Computed values

Compound, Symmetry, System, measured, Functional, Calculated bandgap energy [eV]
WSn, P6/mmm, -, -, N12-SX, 0.00
Heusler Co2FeSi, -, -3.6% strain applied along the [001] axis, -, DFT-PBEsol, 0.00
LaAgAs, P-6m2, -, -, HISS+SOC, 0.00
Cd2V2O7, C2/m, -, -, evGW0@r2SCAN, 4.88
TiSiC2, P-4m2, at 15 GPa, -, DFT-HSE06, 1.51
MgLaAgP2, P3m1, -, -, PBE0, 1.92
PdCu3, P63/mmc, -, "PdCu3 (Fm-3m): band gap = 0 eV (a metal, no gap)", BEEF-vdW, 0.00
Ni2Sn3, P-3m1, at the lattice parameters of Ni2In3, -, r2SCAN+rVV10, 0.00
ordered Mg0.75Cd0.25Se, P-43m, -, -, DFT-HSE06, 3.01
AuSbSn, F-43m, -, -, DFT-PBEsol, 0.00
Mg3YAu4, P4/mmm, -, -, OFR2, 0.00
Hf3SSe4Te, P3m1, +0.5% strain applied along the [11-20] axis, -, LAK, 0.00
La6As2SbBi3, C2/m, -, -, r2SCAN+SOC, 0.00
Sc3OsRuAu, I4/mmm, -, -, HSEsol, 0.00
HfAuCu, P4/nmm, at the lattice parameters of HfPdCu, -, TPSS, 0.00
HgCu3O2, P2, -, -, DFT-HSE06, 0.28
PdCuSn2, Fm-3m, -, -, DFT-HSE06, 0.00
AgGeSb, F-43m, at the lattice parameters of AgSnSb, -, DFT (LDA), 0.00
NbRuCu4, F-43m, -, -, WC, 0.00
LiSe8, C2, -, -, HSE12s, 0.00
WRuNi2, I-4m2, -, -, DFT-HSE06, 0.00
CdHg2Zn2S5, R3m, -, -, B1WC, 1.20
CrTiSi3C5, P3m1, +0.5% equibiaxial strain in (0001), -, PBEsol+DMFT, 0.00
Ba2ScTaO6, I4/mmm, at the lattice parameters of Ba2YTaO6, "unstrained Ba2ScTaO6 (Fm-3m): band gap = 4.66 eV (powder, diffuse reflectance)", DFT-r2SCAN, 3.42